{"compound": "chalcopyrite AlLiTe2", "system": "lattice parameters set to LiGaTe2 values", "method": "HSE06", "calculated band gap [eV]": 3.21}
{"compound": "Si6CGe5", "space_group": "P3m1", "system": "-3% biaxial strain in the (0001) plane", "method": "PBE", "calculated band gap [eV]": 0.00}
{"compound": "TiZr2GeO8", "space_group": "Cm", "method": "GLLB-SC", "calculated band gap [eV]": 5.57}
{"compound": "MgZn4O5", "space_group": "Imm2", "method": "PBE", "calculated band gap [eV]": 1.19, "measured": "Mg0.2Zn0.8O (wurtzite, P63mc): band gap 3.58 eV (film, 300 K, UV-Vis transmittance and reflectance)"}
{"compound": "Ru2PbSrO6", "space_group": "Fm-3m", "method": "PBE", "calculated band gap [eV]": 0.00}
{"compound": "K2PO3F", "space_group": "Pnma", "method": "HSE06@PBE", "calculated band gap [eV]": 6.47}
{"compound": "ReFeS4", "space_group": "P2/m", "method": "PBEsol", "calculated band gap [eV]": 0.00}
{"compound": "GaInO3", "space_group": "Cm", "system": "uniaxial [010] strain of +3%", "method": "HSE06@PBE", "calculated band gap [eV]": 2.67, "measured": "unstrained GaInO3 (β-Ga2O3 type, C2/m): band gap 3.3 eV (approximate)"}
{"compound": "CsH2AsO4", "space_group": "P21/m", "method": "HSE06@PBE", "calculated band gap [eV]": 5.69}
{"compound": "Ge3Si3N8", "space_group": "P-6", "system": "at 15 GPa", "method": "HSE06@PBE", "calculated band gap [eV]": 5.19}
{"compound": "GaIn2As3", "space_group": "I-4m2", "system": "under biaxial strain of +1.5% in the (001) plane", "method": "PBE+D3", "calculated band gap [eV]": 0.00}
{"compound": "TaAu3Se3S", "space_group": "R3m", "method": "revPBE", "calculated band gap [eV]": 0.42}
{"compound": "SrPbHf2O6", "space_group": "Pmm2", "method": "PBE+U", "calculated band gap [eV]": 3.37}
{"compound": "rock-salt SnTe", "space_group": "Fm-3m", "method": "PBE", "calculated band gap [eV]": 0.00, "measured": "band gap 0.2 eV"}
{"compound": "M'-LuTaO4", "space_group": "P2/c", "system": "-1% uniaxial strain along [010]", "method": "HSE06@PBE", "calculated band gap [eV]": 6.00}
{"compound": "GaIn3S4", "space_group": "P3m1", "system": "lattice parameters set to In3GaSe4 values", "method": "PBE0@PBE", "calculated band gap [eV]": 1.77}